strontium lutetium oxide (SrLu2O4) (Fd-3m); r2SCAN meta-GGA; D_calc 7.46 g/cm3; energy above the lowest-energy combination of other phases 38 meV/atom; E_coh 6.67 eV per atom
NaCaGaH6 (F-43m); HSE06 hybrid DFT; computed band-gap energy 1.76 eV
Pt3Cd (Pm-3m); r2SCAN meta-GGA; magnetic moment 0.00 μB per atom
LiMgAlF6 (P2); r2SCAN meta-GGA; modulus of rigidity 63.5 GPa; E 157 GPa
tetragonal thallium monosulfide (I4/mcm); r2SCAN meta-GGA; magnetic moment 0.00 μB per atom
neodymium chromite (NdCrO3) (Pnma); HSE06 hybrid DFT (remark: 4f moments left out); magnetic moment 0.00 μB per atom
Ra2AlSeBr5 (Cc); r2SCAN+rVV10; average volume per atom 35.1 A^3/atom
Lu3Ru9Be2B4 (P6/mmm); r2SCAN meta-GGA; magnetic moment 0.08 μB per atom
Na3Mn2O5 (P-1); r2SCAN+U; D_calc 4.02 g/cm3; energy above the lowest-energy combination of other phases 31 meV/atom
Li2SnSe3 (R-3); r2SCAN+rVV10; magnetic moment 0.00 μB per atom
Ag2CuAsS4 (Pmn21); HSE06 hybrid DFT; computed band-gap energy 1.21 eV
W3MoO8 (P2); r2SCAN meta-GGA; computed band-gap energy 0.00 eV
Li10N3Br (P-6m2); r2SCAN meta-GGA; average volume per atom 12.9 A^3/atom
lutetium oxychloride (LuOCl) (R-3m); r2SCAN+rVV10; average volume per atom 18.2 A^3/atom
Cr2ReB (Cmcm); r2SCAN meta-GGA; bulk modulus 336 GPa
calcium hydroxide bromide (Ca(OH)Br) (P3m1); rev-vdW-DF2; magnetic moment 0.00 μB per atom
hexagonal yttrium hydroxide (P63/m); r2SCAN+rVV10; average volume per atom 8.5 A^3/atom; vs experiment: volume = 8.59 Å³/atom (diffraction)
LiSbF6 (R-3); r2SCAN+rVV10; magnetic moment 0.00 μB per atom
Ba2(CN2)Cl2 (C2/m); r2SCAN+rVV10; magnetic moment 0.00 μB per atom
YbCrTeO6 (P21212); r2SCAN+U; magnetic moment 0.00 μB per atom
YNiGa4 (Cmcm); r2SCAN meta-GGA; D_calc 7.02 g/cm3; energy above the lowest-energy combination of other phases 8 meV/atom; E_coh 3.92 eV per atom; N(E_F) 0.30 per eV per atom
scandium metaphosphate (ScP3O9) (Cc); r2SCAN0; average volume per atom 13.2 A^3/atom; vs experiment: ScP3O9 (I-43d): volume = 14.24 Å³/atom (diffraction)
Ca2TiO4 (P21/c); r2SCANh; computed smallest direct gap 5.77 eV; D_calc 3.39 g/cm3; energy above the lowest-energy combination of other phases 56 meV/atom
CaMgAg2 (Fm-3m); DFT (PBE); average volume per atom 22.2 A^3/atom